DFT results

formula  space group  system  theory  remark  result  experiment
Pt2Pb5  R-3m  -  PBEsol  -  density of states within about 0.2 eV of the Fermi level 0.499 states/eV per atom; shear modulus (Hill average) 17.28 GPa; Young's modulus (Hill average) 47.90 GPa; elastic constant C11 95.41 GPa; elastic constant C12 59.56 GPa; elastic constant C13 61.06 GPa  -
RhRu6Pt  P-6m2  -  PBEsol+SOC  -  theoretical band gap 0.00 eV  -
GaBN2  P-6m2  -  BEEF-vdW  doubtful: it relaxed to a cell whose proportions differ from the given one's by over 8%  bulk modulus 74 GPa  -
W4Ni  I4/m  -  r2SCAN  -  lattice constant a 6.846 Å; lattice constant c 3.214 Å; density 17.50 g/cm³; mean distance to the nearest neighbour 2.674 Å; shortest distance from Ni to its first shell of neighbours 2.684 Å; longest distance from Ni to its first shell of neighbours 2.684 Å  -
C6H8N2O2  P21/c  at 1.5 GPa  PET-OMat-S+D3(BJ) (machine-learned potential)  -  volume 7.9 Å³ per atom  C6H8N2O2 (P21/c) at ambient pressure: volume = 8.64 Å³/atom (173 K, diffraction)
CoCu2In3  P-3m1  -  r2SCAN  -  density of states within about 0.2 eV of the Fermi level 0.351 states/eV per atom; shear modulus (Hill average) 33.73 GPa; Young's modulus (Hill average) 92.16 GPa; elastic constant C11 178.3 GPa; elastic constant C12 94.08 GPa; elastic constant C13 78.97 GPa  -
InSbS2  P4/mmm  -  GAM  -  elastic constant C12 28.68 GPa; elastic constant C44 18.72 GPa; longitudinal speed of sound in a polycrystal 3.602 km/s  -
Ti2TaMoC3  P-1  -1% biaxial strain in the (010) plane  HSE06  -  theoretical band gap 0.00 eV  -